Task: estimate the PET-OMat-S (machine-learned potential) result for ordered Ta0.375Nb0.625 in No. 47.
Answer: volume 18 Å³/atom

Q: What does GGA-PBE give for NbSiC2 in No. 186?
A: The volume is 12 Å³/atom.

Task: estimate the GGA-PBE result for ScIn2N3 in Cmc21.
Answer: volume 15 Å³/atom

Q: What does r2SCAN+D3(BJ) give for ordered Hf0.75Zr0.25Se2 in No. 12?
A: The volume is 25 Å³/atom.

Q: What does GGA-PBEsol give for Ca2AgGe in No. 38?
A: The volume is 25 Å³/atom.

Task: estimate the GGA-PBEsol result for YInAl2O6 in No. 44.
Answer: volume 10 Å³/atom

Task: estimate the GFN1-xTB (tight binding) result for ordered Al0.5In0.5P in No. 115.
Answer: volume 24 Å³/atom

Task: estimate the GGA-PBEsol result for elemental lithium in No. 63.
Answer: volume 20 Å³/atom
Measurements on Li (Im-3m) find a volume of 21.63 Å³/atom (293 K, diffraction).

Q: What does GGA-PBEsol give for Pb4SnTe4S in C2/m?
A: The volume is 31 Å³/atom.

Q: What does GGA-PBEsol give for LaVN2F2 in Imma?
A: The volume is 16 Å³/atom.

Task: estimate the GGA-PBEsol result for bismuth(III) oxybromide in No. 62.
Answer: volume 21 Å³/atom
As measured, BiOBr (P4/nmm) has a volume of 20.64 Å³/atom (diffraction).

Task: estimate the MACE-MPA-0 (machine-learned potential) result for hexagonal tungstia in No. 191.
Answer: volume 16 Å³/atom
In experiments on it, the volume is 14.99 Å³/atom (diffraction).

Q: What does GGA-PBEsol give for K3Li in Fm-3m?
A: The volume is 55 Å³/atom.

Q: What does GGA-PBEsol give for ordered PdSe0.5S1.5 in No. 7?
A: The volume is 19 Å³/atom.

Q: What does GGA-PBEsol give for BaSeS3 in No. 11?
A: The volume is 26 Å³/atom.

Task: estimate the r²SCAN result for CuPt in No. 123.
Answer: volume 14 Å³/atom

Task: estimate the MEAM (force field) result for B2 MgY.
Answer: volume 27 Å³/atom
Experiment gives it a volume of 27.37 Å³/atom (diffraction).

Q: What does GGA-PBEsol give for AgTe2Se in No. 139?
A: The volume is 25 Å³/atom.

Q: What does vdW-DF-C09 give for Ge3SnSi2N8 in Pm?
A: The volume is 13 Å³/atom.

Q: What does GGA-PBEsol give for rutile HfO2 in P42/mnm?
A: The volume is 12 Å³/atom.
In experiments on HfO2 (P21/c), the volume is 11.53 Å³/atom (diffraction).

Task: estimate the PET-OMAD-S+D3(BJ) (machine-learned potential) result for ordered In0.625Ga0.375Te0.25Se0.25S0.5 in No. 156.
Answer: volume 25 Å³/atom

Task: estimate the PBE+D3(BJ) result for ordered W0.5Mo0.5O2 in No. 8.
Answer: volume 11 Å³/atom

Task: estimate the GGA-PBEsol result for ordered Mg0.4Cd0.6O in No. 8.
Answer: volume 14 Å³/atom

Task: estimate the MACE-MPA-0 (machine-learned potential) result for Lu4Pt2CoNiSb4 in No. 160.
Answer: volume 22 Å³/atom